Calculated properties

According to r2SCAN, TaV2Rh in P42/mmc has a mean atomic volume of 14.7 Å^3/atom.

At the r2SCAN+rVV10 level, AsBr₂IZn₃ in Pm shows a mean atomic volume of 28.3 Å^3/atom.

According to r2SCAN+U, NaYbNiWO6 in P21 has a mean atomic volume of 11.2 Å^3/atom. In the lab, it shows a volume of 11.19 Å³/atom (300 K, diffraction).

At the r2SCAN+rVV10 level, BiPt₂Te₂ in P6₃/mmc shows a mean atomic volume of 24.1 Å^3/atom.

According to r2SCAN+rVV10, Ba3Ag4As4 in Immm has a mean atomic volume of 24.4 Å^3/atom.

According to r2SCAN, Ga2CrPuO8 in Cmmm has a mean atomic volume of 10.8 Å^3/atom.

At the r2SCAN+rVV10 level, In₂SbTe in P4/mmm shows a mean atomic volume of 28.5 Å^3/atom.

According to r2SCAN+U, VP4O12 in P21 has a mean atomic volume of 14.5 Å^3/atom.